DFT results

Compound  Symmetry  Case  Theory  Remark  Result  measured
Zn₂VO₄  Imma  -  r2SCAN+U  -  maximum on-site magnetic moment 0.80 Bohr magnetons; magnetization 0.00 T; ferromagnetic stabilization energy relative to the lowest competing magnetic order -7 meV per magnetic atom  -
RbSF₅  Pnma  -  r2SCAN+rVV10, harmonic  -  ω_min over q-points that double the primitive cell (vdW-corrected r2SCAN, ω < 0 for imaginary modes) 21.5 cm⁻¹; highest Γ-point phonon frequency without LO-TO splitting (r2SCAN) 781 cm⁻¹; r2SCAN-calculated lowest optical vibrational frequency at Γ (minus sign for imaginary modes) 35 cm⁻¹; r²SCAN mean phonon frequency 287 cm⁻¹; ZPVE (r²SCAN) 53.4 meV atom⁻¹; ω_upper/ω_lower of the lowest phonon gap (r2SCAN+vdW, 1 for no gap) 1.56  -
Sc₄Ir₂Pd  I4/mmm  -  r2SCAN, quasi-harmonic to first order  -  average linear CTE at 300 K (r2SCAN) 8.3 ppm/°C; linear thermal expansivity α averaged from 300 K to 1000 K using the r2SCAN meta-GGA 8.6 ppm/°C; average Grüneisen parameter at 300 K (r2SCAN) 1.21; isochoric temperature derivative of pressure at 300 K from r2SCAN 2.60 MPa/K  -
Y₄NiS₃  Pm3̄m  -  DFT (r2SCAN)  -  crystallographic density Dx 4.95 g/cm^3; signed distance to the hull of all other phases (positive above) 88 meV atom⁻¹; cohesive energy (E_coh) 5.48 eV/atom; density of states at the Fermi level 0.77 per eV per atom  -
Mg₂Ru₃O₈  C2/m  -  DFT (r2SCAN)  -  E_form -1.64 eV/atom  -
CaAu₂Zn₃  P6/mmm  (213̄1)-oriented surface  DFT (r2SCAN)  -  work function φ 3.97 eV  -
HgIn₂GeAs₄  I4̄2m  -  r2SCAN+rVV10  -  total magnetic moment per atom 0.00 μB/atom  -
KSbB₂O₆  Cc  -  DFT (r2SCAN)  -  volume per atom 12.3 Å³ per atom  volume 12.15 Å³/atom (293 K, diffraction)
MgB₉N  R3̄m  (011̄8)-oriented surface  DFT (r2SCAN)  -  surface energy 3.11 J m⁻²  -
CaGd₂Te₄  P2/m  -  r2SCAN+rVV10  -  crystallographic density Dx 5.91 g/cm^3; signed distance to the hull of all other phases (positive above) 20 meV atom⁻¹; cohesive energy (E_coh) 4.68 eV/atom  -
EuMoO₄  I4₁/a  -  hybrid DFT (HSE06)  without scattering by spins  lattice thermal conductivity κa at 300 K (Boltzmann transport, HSE06 hybrid functional) 2.98 W/m·K; lattice contribution to the thermal conductivity along b at 300 K (Boltzmann transport, HSE06 hybrid functional) 2.98 W/m·K; lattice thermal cond. κ_latt ∥ c (T = 300 K, HSE06, Boltzmann eq.) 2.51 W/m·K; directionally averaged lattice thermal conductivity κL of the isotopically pure crystal at 300 K from the HSE06 phonon BTE 2.86 W/m·K; largest eigenvalue of the κl tensor at 300 K (HSE06 + BTE) 2.98 W/m·K  -
kyawthuite (BiSbO₄)  -  -  DFT (r2SCAN)  -  r2SCAN Boltzmann-transport lattice thermal conductivity κl along the best-conducting direction at 300 K 10.79 W/m·K  -